HISS run on ScNi2Si2 (I4/mmm) (remark: without LO-TO splitting) finished: highest zone-center phonon = 461 cm⁻¹
GGA-PBEsol run on Pb2IrO3 (Immm) (remark: without LO-TO splitting) finished: highest zone-center phonon = 781 cm⁻¹
PET-MAD-S 1.6 (machine-learned potential) run on Y2Rh3Zn (R-3m) (remark: without LO-TO splitting) finished: highest zone-center phonon = 279 cm⁻¹
HSE run on CrSi2 (P6422) (remark: without LO-TO splitting) finished: highest zone-center phonon = 511 cm⁻¹; vs measured: highest zone-centre phonon = 456 cm⁻¹ (the highest Raman-active mode, at 295 K, by Raman spectroscopy, on a single crystal)
SevenNet-0 (machine-learned potential) run on BaSr3Cl4I4 (I4mm) (remark: without LO-TO splitting) finished: highest zone-center phonon = 142 cm⁻¹
GGA-PBEsol run on BaCa3Te4 (Pm-3m) (remark: without LO-TO splitting) finished: highest zone-center phonon = 157 cm⁻¹
r²SCAN run on RbIrS2 (R3m) (remark: without LO-TO splitting) finished: highest zone-center phonon = 347 cm⁻¹
r²SCAN run on Ca2SrTi2O7 (I4/mmm), with the lattice vectors of Ca2SrHf2O7 (remark: without LO-TO splitting) finished: highest zone-center phonon = 644 cm⁻¹
r²SCAN run on HfNb2MoO6 (R3) (remark: without LO-TO splitting) finished: highest zone-center phonon = 624 cm⁻¹
GGA-PBEsol run on pyrite-type PtBi2 (Pa-3) (remark: without LO-TO splitting) finished: highest zone-center phonon = 145 cm⁻¹
MACE-MPA-0 (machine-learned potential) run on Ba2As (I4/mmm), (100)-plane biaxial strain: +3%, cell clamped out of plane (remark: without LO-TO splitting) finished: highest zone-center phonon = 98 cm⁻¹
GGA-PBEsol run on NaTlTeSe4 (Cm) (remark: without LO-TO splitting) finished: highest zone-center phonon = 226 cm⁻¹
GGA-PBEsol run on MoGaN2 (P3m1) (remark: without LO-TO splitting) finished: highest zone-center phonon = 668 cm⁻¹
HSE run on LaGa6 (P4/mmm) (remark: without LO-TO splitting) finished: highest zone-center phonon = 276 cm⁻¹
HSE run on FeRhCoSi (F-43m), uniaxially strained by +2% along [001], zero transverse strain (remark: without LO-TO splitting) finished: highest zone-center phonon = 277 cm⁻¹
SevenNet-0 (machine-learned potential) run on Ni4Zn3Al (I4/mmm), at 2.5 GPa (remark: without LO-TO splitting) finished: highest zone-center phonon = 305 cm⁻¹
r²SCAN run on zinc-blende BeSe (F-43m), at 10 GPa (remark: without LO-TO splitting) finished: highest zone-center phonon = 572 cm⁻¹; vs measured: BeSe (F-43m): highest zone-centre phonon = 501 cm⁻¹ (film, Raman scattering)
optPBE-vdW run on TaMnIrAl (F-43m), +1.5% uniaxial strain along [111] (remark: without LO-TO splitting) finished: highest zone-center phonon = 301 cm⁻¹
DFT-LDA run on wurtzite GaAs (P63mc), +2.25% shear strain between [0001] and [11-20] (remark: without LO-TO splitting) finished: highest zone-center phonon = 275 cm⁻¹; vs measured: GaAs (P63mc): highest zone-centre phonon = 267 cm⁻¹ (nanostructure, Raman scattering at room temperature)
HSE12 run on MoPt2-type VNi2, -2.4% (001) biaxial strain (remark: without LO-TO splitting) finished: highest zone-center phonon = 306 cm⁻¹
rVV10+SOC run on MgAuCuGa (F-43m) (remark: without LO-TO splitting) finished: highest zone-center phonon = 237 cm⁻¹
r²SCAN run on W2Nb (Cmcm), +2.4% (100) biaxial strain (remark: without LO-TO splitting) finished: highest zone-center phonon = 241 cm⁻¹
GGA-PBEsol run on CaTe (P63/mmc), pressure: 1.5 GPa, input prototype: NiAs (remark: without LO-TO splitting) finished: highest zone-center phonon = 260 cm⁻¹
r²SCAN run on orthorhombic CrB, +2.4% [100]/[010] shear strain (remark: without LO-TO splitting) finished: highest zone-center phonon = 835 cm⁻¹
DFT-LDA run on SrO (P63/mmc), with the lattice vectors of BaO (remark: without LO-TO splitting) finished: highest zone-center phonon = 260 cm⁻¹; vs measured: unstrained SrO (Fm-3m): highest zone-centre phonon = 227 cm⁻¹ (infrared dielectric response)
PET-MAD-S 1.6 (machine-learned potential) run on Ta3Nb5Au2 (Amm2), at 4 GPa (remark: without LO-TO splitting) finished: highest zone-center phonon = 212 cm⁻¹
HSE run on hexagonal NbB2, +1.6% (10-10) biaxial strain (remark: without LO-TO splitting) finished: highest zone-center phonon = 839 cm⁻¹
SevenNet-l3i5+D3(BJ) (machine-learned potential) run on RbLiZn3O4 (Cm) (remark: without LO-TO splitting) finished: highest zone-center phonon = 590 cm⁻¹
DFT-LDA run on FeSi2 (P4/mmm) (remark: without LO-TO splitting) finished: highest zone-center phonon = 557 cm⁻¹
SOGGA run on GeSi10C (P3m1), -2% (0001) biaxial strain (remark: without LO-TO splitting) finished: highest zone-center phonon = 717 cm⁻¹
PET-OMat-S (machine-learned potential) run on Ti4ZnCoN2 (Amm2), -2.4% (010) biaxial strain (remark: without LO-TO splitting) finished: highest zone-center phonon = 632 cm⁻¹
GGA-PBEsol run on cristobalite-type BPO4 (I-4), at 4 GPa (remark: without LO-TO splitting) finished: highest zone-center phonon = 1090 cm⁻¹